Simulation summary

Within r2SCAN, a neutral Li vacancy in LiHSe (space group Cc) (72-atom cell) (remark: doubtful: the moment doesn't fit the electron count, so bands are partly filled on this k-mesh) is found to have a calculated widest gap near the Fermi level of 3.175 eV and a calculated gap between filled and empty levels of 0.000 eV. PdAu₂Sn₆(100) (space group C2/m) (film thickness 20.2 Å) was studied in r2SCAN, where its surface energy equals 0.7 J/m². Pt substituting for Fe in FeAl6 (space group Cmcm) (1 in 4) was studied in optPBE-vdW, where its density of states within about 0.4 eV of the Fermi level equals 0.371 states/eV per atom. The (001) surface of CaO2 (space group Immm) (9.1 Å film) was studied in LDA, where its ionization potential equals 4.1 eV. The (110) surface of YPdAuIn (space group F-43m) (9.6 Å film) was studied in PBEsol, where its density of states within about 0.2 eV of the Fermi level equals 0.603 states/eV per atom. A neutral P vacancy (8-fold site) in CaRh₄P₃ (space group P4/mmm) (32 atoms per supercell, pure elements as reference) was studied in r2SCAN, where its defect formation energy equals 3.2 eV. A neutral C interstitial in Ag₂In (space group Pnma) (cell size N_atoms = 24) was studied in PBEsol, where its density of states within about 0.4 eV of the Fermi level equals 0.273 states/eV per atom. A 2D slab of AuGaTe₂ (space group Ibam) (N = 2 layers) was studied in TASK, where its hole mass (harmonic mean over directions) equals 0.303 m_e. Within HSE06, NbSiSb (space group P4/nmm) (remark: doubtful: it includes the strain energy of another functional's geometry) is found to have an energy of formation of -0.5 eV per atom. Within r2SCAN, Co substituting for Pd (site 4 of 5) in Mg3Pd12Ga (space group P4/mmm) (1 in 24) is found to have a density of states within about 0.4 eV of the Fermi level of 0.705 states/eV per atom, a spin polarisation near the Fermi level of -4.93 %, a net spin moment of the cell of 3.416 μB and a largest spin moment on one atom of 2.278 μB. Within PET-OMat-S (machine-learned potential), a neutral P vacancy (next to 2 B) in AlB₂P₂As (space group Cmc2₁) (72 atoms per supercell, pure elements as reference) is found to have a defect formation energy of 2.6 eV. Within r2SCAN+D3(BJ), YAlCO (space group P6₃mc) is found to have a hole mass (harmonic mean over directions) of 0.632 m_e. Ga₂Ti₂O₇(010) (space group P2₁/c) (film thickness 14.7 Å) was studied in GAM, where its electron affinity equals 4.2 eV. Pt at the Rh position in Sr₅RhAg₂ (space group P1̄) (1 out of 4) was studied in HSE06, where its density of states within about 0.4 eV of the Fermi level equals 0.527 states/eV per atom. Within r2SCAN, the (100) surface of RhAl8 (space group I4/mmm) (8.4 Å film) is found to have a work function of 4.0 eV. Ag3AsS4 (space group Pmn21) was studied in PBEsol, where its lattice constant a equals 7.738 Å, its lattice constant b equals 6.869 Å and its lattice constant c equals 6.541 Å. In the lab, it shows a = 7.801, b = 6.973, c = 6.567 Å (diffraction, on the paper's own axes). Within r2SCAN+rVV10, ScNi₈P₂(001) (space group C2/m) (film thickness 13.4 Å) is found to have a density of states within about 0.2 eV of the Fermi level of 0.652 states/eV per atom. Within SCAN+rVV10, Ba₂AuO₂Br (space group R3̄m) is found to have a mean electron mass of 0.63 electron masses. Within HSE06, Cd₂Zn₃Se₅(100) (space group I4̄m2) (film thickness 4.1 Å) is found to have a calculated smallest direct gap of 2.892 eV. Within HSEsol, a neutral Mn vacancy in BaCaMn₂O₅ (space group P4/mmm) (cell size N_atoms = 36) (remark: not the ground state) is found to have a net spin moment of the cell of 25 μB and a largest spin moment on one atom of 3.610 μB. Within WC, Sn substituting for Ge (site 1 of 6) in GeS2 (space group Pc) (1 in 12) is found to have a calculated widest gap near the Fermi level of 2.219 eV and a calculated gap between filled and empty levels of 2.219 eV. Measurements on undoped GeS2 (phase not stated) find a band gap of 3.4 eV. ZnHgSeTe (space group C2) was studied in r2SCAN, where its energy of formation equals -0.4 eV per atom. Ta₃Mo₂(110) (space group I4/mmm) (film thickness 9.1 Å) was studied in r2SCAN, where its mean distance to the nearest neighbour equals 2.702 Å, its distance between the film's outermost nuclei equals 6.783 Å and its shortest distance between two atoms equals 2.666 Å. FeNi₅B₆ (space group Amm2) was studied in PBEsol, where its density of states within about 0.4 eV of the Fermi level equals 0.368 states/eV per atom, its spin polarisation near the Fermi level equals -7.62 % and its largest spin moment on one atom equals 0.719 μB. Cd₄ZnSSe₄ (space group R3m) was studied in mBEEF (remark: doubtful: it includes the strain energy of another functional's geometry), where its energy of formation equals -0.7 eV per atom. Within rVV10, a neutral Mo vacancy in VMo2NbSe8 (space group P-6m2) (36-atom cell) is found to have a density of states within about 0.4 eV of the Fermi level of 0.597 states/eV per atom, a spin polarisation near the Fermi level of -4.45 %, a net spin moment of the cell of 4.158 μB and a largest spin moment on one atom of 0.930 μB. Within PBEsol, Mg₂Cd₃STe₄ (space group Imm2) (remark: doubtful) is found to have a mean electronic relative permittivity of 7.155 and a long-wavelength refractive index (mean over directions) of 2.675. Within PET-OMat-S (machine-learned potential), Sr₂CuGe₂(010) (space group C2/m) (film thickness 8.7 Å) is found to have a surface energy of 0.7 J/m². A neutral Ni-on-La antisite defect in La₂NiGeO₆ (space group C2/m) (30 atoms per supercell, pure elements as reference) was studied in r2SCAN (remark: not the ground state), where its defect formation energy equals 8.4 eV. Nb₃CN₂ (space group P6̄2m) was studied in PBEsol (remark: without LO-TO splitting), where its top optical phonon equals 627 cm⁻¹. The (11-20) surface of TaWMo2P4 (space group P3m1) (8.1 Å film) was studied in optB88-vdW, where its work function equals 4.6 eV. The (11-20) surface of Sc4Ag2ZnGa (space group R-3m) (9.5 Å film) was studied in PBEsol, where its work function equals 3.8 eV.